Simulation summary

Calculations on SrBe2N2 in P-3m1 with r²SCAN+rVV10 yield a magnetic moment of 0.00 μ_B/atom.
Calculations on ZnSrB2O5 in C2, monoclinic with r²SCAN yield a magnetic moment of 0.00 μ_B/atom.
With r²SCAN+rVV10, we obtain for MgBaSb in P4/nmm, tetragonal a largest atomic magnetic moment of 0.27 μ_B, a μ_0M_s of 0.11 T and a spin polarization ratio at the Fermi energy (absolute value) of 65 %.
Calculations on Bi2GaBaRb in C2/m, monoclinic with r²SCAN yield a calculated direct band gap of 0.72 eV.
Calculations on CsI in Imma, orthorhombic with GGA-PBE yield a magnetic moment of 0.00 μ_B/atom.
With r²SCAN, we obtain for VSi2 in Fddd a bulk modulus K of 184 GPa. Experimentally, VSi2 (P6222) has a bulk modulus of 167.2 GPa (single crystal, Hill average of measured single-crystal elastic constants).
Calculations on CuS in Fd-3m with GGA-PBE yield a magnetic moment of 0.00 μ_B/atom.
With HSE06, we obtain for Lu4Tm2S9 in P1, triclinic (remark: 4f levels left out) a calculated bandgap energy of 2.90 eV.
With HSE06, we obtain for Ca3GaP3 in Pnma a calculated direct band gap of 1.27 eV.
Calculations on AlNiCoZr in F-43m, cubic with r²SCAN yield a ΔEf of -0.57 eV atom⁻¹.
Calculations on Mg2In6Bi in P-31m with GGA-PBE yield a bulk modulus K of 37 GPa.
With HSE06, we obtain for BeSr3LiAs3 in P21/m, monoclinic a calculated bandgap energy of 1.43 eV.
Calculations on double perovskite GaAgCs2Br6 in Fm-3m, cubic with r²SCAN+rVV10 yield a ΔEf of -1.31 eV atom⁻¹.
With r²SCAN+rVV10, we obtain for PtLaI in P-3m1, trigonal a magnetic moment of 0.00 μ_B/atom.
With GGA-PBE, we obtain for ScYF6 in Imma, orthorhombic a volume per atom of 23.2 Å³/atom.
Calculations on V2In2O7 in C2, monoclinic with r²SCAN+U yield a volume per atom of 16.0 Å³/atom.
Calculations on alpha-AlNaO2 with r²SCAN, of the electrons alone yield a n of 1.669 and a birefringence of 0.057. When AlNaO2 (Pna21) is measured, the refractive index is 1.566 (at 589 nm).
With r²SCAN, we obtain for Hg6Si3Se11 in P1, triclinic a volume per atom of 27.9 Å³/atom.
Calculations on SiS2 in I-42d, tetragonal with HSE06 yield a calculated bandgap energy of 2.72 eV.
With HSE06, we obtain for Cu2O in Pn-3m a calculated bandgap energy of 2.03 eV. Measurements on it find a band gap of 2.2 eV (0 K).
With r²SCAN+rVV10, we obtain for Re2Hg3O8 in P-1, triclinic (non-spin-polarized) a calculated direct band gap of 2.26 eV.
Calculations on AlCo2Sc in Fm-3m, cubic with r²SCAN yield a volumetric mass density of 6.00 g/cm^3, an E_hull (compound itself excluded from the hull) of 3 meV per atom, a cohesive energy per atom of 4.69 eV atom⁻¹ and a density of states at the Fermi level of 0.30 per eV per atom.
With evGW0 from r²SCAN, we obtain for Ca2BaBr6 in P-31m, trigonal an evGW0 direct band gap of 7.78 eV.
With r²SCAN+rVV10, we obtain for Tl3LiBr6 in Fm-3m, cubic a calculated bandgap energy of 1.01 eV.
Calculations on V2OSe2 in I4/mmm, tetragonal with GGA-PBE yield a magnetic moment of 0.00 μ_B/atom.
With r²SCAN, we obtain for Sc2YGe in P4/mmm, tetragonal a ΔEf of -0.59 eV atom⁻¹.
Calculations on Fe2BaO4 in Cmc21, orthorhombic with r²SCAN linear response yield a θCW (linear response) of -1494 K.
Calculations on CeKO2 in R-3m, rhombohedral with r²SCAN yield a volumetric mass density of 4.89 g/cm^3, an E_hull (compound itself excluded from the hull) of -16 meV per atom and a cohesive energy per atom of 5.50 eV atom⁻¹.
With r²SCAN, we obtain for PtBe2 in P4/nmm a volume per atom of 10.4 Å³/atom.
With r²SCAN, we obtain for AlPdMg in Pnma, orthorhombic a volume per atom of 16.7 Å³/atom.
Calculations on β-NaBH4 in P42/nmc, tetragonal with HSE06 yield a magnetic moment of 0.00 μ_B/atom.
With r²SCAN, we obtain for CuFeF6 in P312 a ΔEf of -2.14 eV atom⁻¹.